Calculated properties

We ran MACE-MPA-0 (machine-learned potential) on ordered Si0.5Ge0.5 (Ama2) (+2% uniaxial strain along [010]) and found that its mean atomic volume is 21.9 Å³/atom.

We ran GGA-PBE on Nb2O5 (I4/mmm) and found that its mean atomic volume is 19.2 Å³/atom. As measured, Nb2O5 (C2/c) has a volume of 11.91 Å³/atom (diffraction).

We ran PET-MAD-S 1.6 (machine-learned potential) on AsIn4N3 (P-43m) and found that its mean atomic volume is 18.3 Å³/atom.

When CrVO4-type O4PV (-2.4% uniaxial strain along [100]) is calculated with GGA-PBE (remark: not the ground state), the mean atomic volume is 11.1 Å³/atom. In the lab, unstrained O4PV (Cmcm) shows a volume of 10.65 Å³/atom (diffraction).

When GeC3O8 (C2) (+4.5% biaxial strain in the (001) plane) is calculated with GGA-PBEsol, the mean atomic volume is 9.4 Å³/atom.

We ran CHGNet 0.3.0 (machine-learned potential) on Rb2Cu2Cl3Br3 (Cm) (+2% uniaxial strain along [100]) and found that its mean atomic volume is 28.2 Å³/atom.

We ran rev-vdW-DF2 on V2OTeI2 (P4mm) and found that its mean atomic volume is 22.5 Å³/atom.

When MoP (P6_3/mmc) (-3% uniaxial strain along [1-100]) is calculated with GGA-PBE, the mean atomic volume is 14.3 Å³/atom. When unstrained MoP (P-6m2) is measured, the volume is 14.35 Å³/atom (diffraction).

When CdSnO2 (P4mm) is calculated with PBE+D3(BJ), the mean atomic volume is 17.0 Å³/atom.

We ran PET-OMAD-S (machine-learned potential) on ordered Zr0.125Ti0.875Si (Pmmm) and found that its mean atomic volume is 14.5 Å³/atom.

When GeSi7Sn4 (Cm) (-1% uniaxial strain along [010]) is calculated with LDA, the mean atomic volume is 23.7 Å³/atom.

We ran SevenNet-0+D3(BJ) (machine-learned potential) on SSb2Te2 (Cm) (at 1.5 GPa) and found that its mean atomic volume is 27.5 Å³/atom.